Calculated properties

formula & space group & system & measured & functional & remark & highest optical phonon frequency at Γ [cm^-1] \\
\hline
AuO2F6 & P-1 & at 1 GPa & - & HSE06+D3(BJ) & without LO-TO splitting & 2009 \\
Ga2AlB2P5 & Cm & on the lattice of Ga2AlB2As5 & - & MACE-MPA-0 (machine-learned potential) & without LO-TO splitting & 485 \\
TiRhNi2 & I4/mmm & - & - & MACE-MPA-0 (machine-learned potential) & without LO-TO splitting & 217 \\
KSnFI2 & P2_1/m & - & - & r²SCAN+D3(BJ) & without LO-TO splitting & 409 \\
MoCuAl & Fmmm & - & - & PBEsol & without LO-TO splitting & 369 \\
Rb3SbTe3 & R3m & on the lattice of Cs3SbTe3 & - & PBEsol & without LO-TO splitting & 161 \\
MgCdTeS & Pm & +3.6% shear, axes [001] and [010] & - & PET-MAD-S 1.6 (machine-learned potential) & without LO-TO splitting & 334 \\
Ru (ruthenium) & R-3m & - & - & HSE06 & without LO-TO splitting & 282 \\
In4SSe & C2/m & +2% (001) biaxial strain & - & HSE06 & without LO-TO splitting & 167 \\
Zn2GeO4 & I-42m & on the lattice of Zn2SiO4 & unstrained Zn2GeO4 (R-3): highest zone-centre phonon 802 cm⁻¹ (micro-Raman) & rigid-ion Morse (force field) & without LO-TO splitting & 889 \\
LiTaO3 (lithium tantalate) & C2/m & - & - & PBEsol & without LO-TO splitting & 888 \\
Co4GeSi & P4/mmm & at the lattice parameters of Pt4GeSi & - & r2SCAN & doubtful; without LO-TO splitting & 331 \\
InAl3N3As & Pm & - & - & HSE06 & without LO-TO splitting & 726 \\
Li2CuSn & F-43m & - & - & PET-MAD-S 1.6 (machine-learned potential) & without LO-TO splitting & 387 \\
Cs2SrCaI2Br4 & I4/mmm & - & - & vdW-DF-cx & without LO-TO splitting & 225 \\
Mg3Hg2Te5 & R3m & - & - & r2SCAN & without LO-TO splitting & 271 \\
PtTeI2 & P21/m & - & - & r²SCAN+rVV10 & without LO-TO splitting & 198 \\
Pt2CdZn & Pmmm & - & - & LDA & without LO-TO splitting & 209 \\
RuO4 (ruthenium tetroxide) & I-42m & - & - & vdW-DF-C09 & without LO-TO splitting & 956 \\
IrCuGa4 & P4/mmm & - & - & PBEsol & without LO-TO splitting & 215 \\
Ta5V & P4/mmm & +1.5% uniaxial strain along [110] & - & PET-OMat-S (machine-learned potential) & without LO-TO splitting & 192 \\
GaS (gallium(II) sulfide) & R-3m & +2.25% shear, axes [11-20] and [0001] & GaS (3R rhombohedral R-3m): highest zone-centre phonon 362 cm⁻¹ (film, Raman) & HSE06+D3 & without LO-TO splitting & 369 \\
CuPt-ordered In2SbAs & R3m & - & - & r2SCAN & without LO-TO splitting & 204 \\
Ta3Ir5 & Amm2 & at 3 gigapascals & - & PBEsol & without LO-TO splitting & 218 \\